Calculated properties

TaNiGe2 (P4/mmm) by HISS => minimum optical phonon frequency ω_min at the Γ point (imaginary modes negative) 84.20 1/cm
hexagonal As1 C2 Ge1 Zr4 (P6̄m2) by PET-OMAD-S (machine-learned potential) => C44 117.8 GPa, Poisson's ratio νH in the Hill approximation 0.257, polycrystalline P-wave velocity 6.163 km/s, transverse elastic wave velocity in the polycrystal 3.526 km/s, θD from the mean sound velocity 462.1 K
hexagonal Hf1 Mo1 Ni6 (P6̄m2) by r2SCAN => ΔHf -0.2 eV atom⁻¹
MoCu3Al2 (P4/mmm) by PBEsol => ΔHf -0.1 eV atom⁻¹
α-GeSe (Pnma) by TASK => calculated electronic band gap 1.4 eV; vs experiment: band gap = 1.14 eV (orthorhombic, single crystal)
cubic Al1 Co1 Ir1 Zr1 (F4̄3m), +2.4% biaxial strain in the (001) plane by SCAN => net magnetization 0.2 Bohr magnetons per atom
CaZrHf2O7 (C2), +2% biaxial strain in the (001) plane by HSE06 => average volume per atom 16 Å3/atom
PbGeAs2 (I-42d) by HISS => average volume per atom 26 Å3/atom
orthorhombic B3 N2 P1 (Imm2), +1.2% biaxial strain in the (100) plane by GFN1-xTB (tight binding) => minimum optical phonon frequency ω_min at the Γ point (imaginary modes negative) 351.5 1/cm
rhombohedral As2 Bi1 Ca3 H3 Zn3 (R3) by r2SCAN => static εr 20
orthorhombic As1 F3 (Pna2₁), at 3 GPa by r²SCAN0+SOC => calculated electronic band gap 7.6 eV
monoclinic ordered Sr₀.₂₅Ca₀.₇₅Sb₂ (Cm) by PBEsol => average volume per atom 28 Å3/atom
cubic Pt1 Ti3 (Pm3̄n), at 4.5 GPa by PBEsol => minimum optical phonon frequency ω_min at the Γ point (imaginary modes negative) 121.7 1/cm
Y2ScIn3Se6 (C2/m) by MACE-MPA-0 (machine-learned potential) => ΔHf -1.3 eV atom⁻¹
Pb4SSe2Te (R3m), at 6 GPa by LDA (remark: without LO-TO splitting) => highest-frequency Γ mode without LO–TO splitting 223 1/cm
monoclinic Hg1 S4 Sb2 (C2/m) by HSE06 (remark: doubtful: the result may have an error that comes from the set-up or the analysis) => mean first-shell distance ⟨R⟩ for the Sb site 2.780 Å
monoclinic Ca1 Fe1 O1 S1 (P2₁) by PBEsol+SOC => largest atomic spin magnetic moment 3.173 Bohr magnetons, largest orbital moment magnitude on any atom 0.108 Bohr magnetons
tetragonal Ca1 Co1 P2 Rh1 (I4̄m2), +3% shear strain between [110] and [001] by r2SCAN => minimum optical phonon frequency ω_min at the Γ point (imaginary modes negative) 146.0 1/cm
TaFeNiAl (I-4m2) by optB86b-vdW => calculated electronic band gap 0.0 eV
Cs2Sb2STe3 (P1) by MACE-MPA-0 (machine-learned potential) => ΔHf -0.6 eV atom⁻¹
tetragonal Br2 Fr1 K2 O1 Rb1 (I4mm) by HSE06 => calculated electronic band gap 2.2 eV
cubic Ag1 Cu4 Ti1 (F4̄3m) by HSE12 => calculated electronic band gap 0.0 eV
vacancy-ordered double perovskite Rb₂SnCl₆, +1% uniaxial strain along [001] by PBEsol => minimum optical phonon frequency ω_min at the Γ point (imaginary modes negative) 10.58 1/cm, relative permittivity εr (electronic contribution, averaged over directions) 2.953, long-wavelength index of refraction (isotropic average) 1.718, optical birefringence (extraordinary minus ordinary) -0.001; vs experiment: unstrained Rb2SnCl6 (Fm-3m): refractive index = 1.665 (powder, at 589 nm, grain immersion in white light)
trigonal Cd1 Na2 S1 Te1 (P3m1), +2.25% shear strain between [1-100] and [0001] by HSE06 => calculated electronic band gap 2.2 eV